DFT results

| compound | symmetry | case | functional | remark | result | expt. |
|---|---|---|---|---|---|---|
| tialite (Al2TiO5) | - | - | r2SCAN+rVV10 | - | formation energy -3.34 eV per atom | formation enthalpy -2625.5 kJ/mol (298 K) |
| BaCdO2 | Pnma | - | r2SCAN+rVV10 | - | B0 99 GPa | - |
| monoclinic HfO2 | P21/c | - | r²SCAN | - | mean linear thermal expansion coefficient at 300 K within the full quasi-harmonic approximation (r2SCAN) 6.0 10⁻⁶/K; fraction of the positive contribution to thermal expansion canceled by modes with negative Grüneisen parameters at 300 K (r2SCAN) 0.00 % | linear thermal expansion coefficient 5.85 10⁻⁶/K (monoclinic, 298 to 1273 K) |
| AgIn5S8 | F-43m | - | r²SCAN | - | formation energy -0.73 eV per atom | - |
| Ti3GeO8 | C222 | - | HSE06 | - | calculated direct band gap 3.97 eV; calculated electronic band gap Eg with SOC included 3.96 eV | - |
| Pd4Au | Immm | - | r²SCAN | - | formation energy -0.03 eV per atom | - |
| Ag2MgGeS4 | Pc | bands: hse06, direction: fastest, kelvin: 300, field: 100, length: 50 | ensemble Monte Carlo (on r2SCAN's valleys corrected by HSE06) | - | transient electron drift velocity averaged over the initial 50 nm at 100 kV/cm 1.86 10⁷ cm/s; Monte Carlo electron mobility along the field 370 cm²/(V s) | - |
| alpha-Y2Si2O7 (100) | - | - | r²SCAN | - | γ_surf 0.79 J/m2 | - |
| Sc3InN2 | P63/mmc | (10-12) surface | r²SCAN | - | γ_surf 1.50 J/m2 | - |
| tetragonal SrBi2Nb2O9 | - | - | r2SCAN with the gap of HSE06, with independent particles | - | optical constant k of the film at 532 nm 0.00; film refractive index at 532 nm 2.41 | - |
| CrAl6 | Cmcm | - | r²SCAN | - | density 3.23 g/cm³; signed distance to the hull of all other phases (positive above) 80 meV/atom; cohesive energy 3.61 eV per atom; DOS(EF) 0.40 per eV per atom | - |
| Cu2SiSe3 | P31 | - | r2SCAN+D4 | - | B0 74 GPa | - |
| CuNi2TeO6 | P1 | temperature: 300, mass of: Cu, mass: 107.9 | Boltzmann equation in the hybrid HSE06, with Cu's mass set to 107.9 | without scattering by spins | lattice thermal conductivity along the b axis at 300 K from the Boltzmann transport equation in HSE06 with the atomic mass of one element changed 6.40 W/mK; κ_lat,c (300 K, BTE, HSE06, mass substitution on one element) 7.20 W/mK | - |
| pyrite-type CdSe2 | Pa-3 | temperature: 600, bands: hse06, carriers: holes, doping: 19 | r2SCAN's bands fitted to HSE06's (with spin-orbit coupling) | - | bandgap of the input band structure (HSE06 with SOC) 1.47 eV | - |
| Rb2BaBr4 | I-42d | - | r2SCAN+rVV10 | - | formation energy -2.23 eV per atom | - |
| VNi5Cu2 | I4/mmm | - | r²SCAN | - | width of the photon-energy interval showing hyperbolic behaviour 0.00 eV; C* 3; CIE 1976 lightness (L*) 86.7; CIELAB a* -1; CIE b* 2; smallest eigenvalue of the plasma frequency tensor 2.90 eV | - |
| RhGa2 | Fm-3m | - | Meep, on r2SCAN | - | wire-grid extinction ratio (ER) at λ = 193 nm 23.0 dB; 193 nm transmittance as a wire-grid polarizer 28 % | - |
| orthorhombic Cu2ZnSiS4 | - | temperature: 300 | HSE06 | - | phonon thermal conductivity in the direction of highest conductivity at 300 K from HSE06 Boltzmann transport calculations 6.92 W/mK; orientation-averaged phonon thermal conductivity at 300 K excluding phonon-isotope scattering (BTE with the HSE06 hybrid functional) 6.30 W/mK; Γ_4ph/Γ_total of heat-carrying modes (300 K, BTE, HSE06) 13.0 %; phonon mean-free-path at a normalised accumulated thermal conductivity of 0.5 at 300 K (Peierls–Boltzmann equation, HSE06) 170.7 nm; a-axis lattice thermal conductivity at 300 K (BTE, HSE06) 6.47 W/mK; lattice thermal conductivity κb at 300 K from HSE06 BTE calculations 5.40 W/mK | - |
| C15 YPt2 | - | - | r²SCAN | - | RMS Fermi velocity vF,rms 4.74 10⁵ m/s; ωp,a 3.74 eV; intraband plasma frequency for b-axis polarisation 3.74 eV; c-axis plasma energy ħω_p 3.74 eV | - |
| Y3MgIn2 | P-3m1 | - | r²SCAN | - | calculated E_gap 0.00 eV | - |
| delafossite YCuO2 | R-3m | - | HSE06 | - | calculated direct band gap 4.02 eV; density 5.00 g/cm³; signed distance to the hull of all other phases (positive above) -16 meV/atom | - |
| La2NiO4 | Cmce | - | r2SCAN+U | without LO-TO splitting | highest-frequency Γ mode without LO–TO splitting 691 cm^-1 | - |
| Cu2CdGeSe2S2 | Pmn21 | - | r²SCAN | - | B0 69 GPa | - |
| KMgBO3 | P213 | - | HSE06 | - | calculated direct band gap 6.37 eV | - |
| popovite (Cu5O2(AsO4)2) | - | - | HSE06, on the structure from r2SCAN+U | - | optical dielectric constant 3.91 | - |
| Ba2CaP2 | Cmc21 | - | HSE06 | - | total magnetic moment per atom 0.00 Bohr magnetons per atom | - |
| SrCoF5 | P21/c | - | r2SCAN+U | - | B0 64 GPa | - |
| Mn2Ga5 | P4/mbm | - | r²SCAN | the magnetic order is undecided | highest magnetic moment on any atom 2.87 μ_B; μ_0M_s 0.58 T; magnitude of the spin polarisation P at the Fermi energy 27 %; energy advantage of parallel spin alignment over the best alternative arrangement 1 meV per magnetic atom | ordered moment 1.777 μB (for Mn, neutron diffraction), saturation moment per atom 0.3871 μB (magnetisation measurement) |
| LiHg2 | I4/mmm | - | the bands' velocities (r2SCAN, with PBEsol's spin-orbit correction) | - | bare plasma frequency from the r2SCAN functional, after any correction for spin-orbit effects 6.09 eV | - |
| HfZnAl | Imma | - | r²SCAN | - | B0 126 GPa | - |
| KPt2Se3 | R-3m | - | strained cells' stresses (r2SCAN+rVV10) | - | longitudinal elastic constant supplied to AMSET 59 GPa | - |
| Ti5CN4 | R-3m | - | r2SCAN, quasi-harmonic to first order | - | average linear CTE at 300 K (r2SCAN) 7.1 10⁻⁶/K; mean αL (r²SCAN, 300–1000 K) 8.76 10⁻⁶/K; mode-averaged Grüneisen parameter at 300 K calculated with the r²SCAN functional 1.90; constant-volume thermal pressure coefficient at 300 K from the r2SCAN functional 6.01 MPa/K | TiC0.2N0.8 (alloy, Fm-3m): linear thermal expansion coefficient 9.28 10⁻⁶/K (298 to 1273 K, high-temperature powder XRD) |